DFT results

Compound  Symmetry  Case  Functional  Remark  Result  expt.
Hf3Co2PtPb3  P-6  -  DFT (PBE)  -  length of lattice vector a 7.349 Å; c 7.310 Å  -
TaAl2  Fm-3m  -  AM05  -  average volume per atom 19.7 Å^3/atom  -
ReTe2  P-3m1  -  LAK  doubtful: it includes the strain energy of another functional's geometry  energy difference ΔE with respect to the trigonal prismatic 2H phase -17.22 meV/atom  -
AgAl2Cu  P3m1  -  MACE-MPA-0 (machine-learned potential)  without LO-TO splitting  highest-frequency Γ mode without LO–TO splitting 285 cm^-1  -
PdPtSbPb  P3m1  -  DFT (PBE)  -  density of states within about 0.2 eV of the Fermi energy 0.446 states/eV per atom; Fermi velocity averaged over the Fermi surface 7.635 10⁵ m/s  -
Ge2S6ScTa  Fm-3m  -  DFT (PBE)  doubtful: it includes the strain energy of another functional's geometry  E_f -0.45 eV/atom  -
CdSnO3  R3m  -  DFT-LDA  -  calculated band gap 0.00 eV  CdSnO3 (Pnma): band gap 3.0 eV (powder)
ordered Ge1.5Si1.5N4  Cc  under biaxial strain of -0.5% in the (100) plane  DFT (PBEsol)  -  strain energy per atom 0.757 meV/atom; mean in-plane stress σ_∥ (positive = tensile) -1.973 GPa  -
MoSn2  P6_222  under biaxial strain of -0.8% in the (0001) plane  SevenNet-l3i5 (machine-learned potential)  doubtful: it relaxed to a cell whose proportions differ from the given one's by over 8%  lowest zone-center optical phonon frequency (negative if imaginary) -84.87 cm^-1  -
RbNaHI  P4mm  +1% uniaxial strain along [001]  DFT (r2SCAN)  -  calculated band gap 3.79 eV  -
MoSeTe  P6_3mc  -  rev-vdW-DF2  without LO-TO splitting  highest-frequency Γ mode without LO–TO splitting 315 cm^-1  -
HgZnSe2  P2  -  DFT (PBEsol)  -  E_f -0.31 eV/atom  -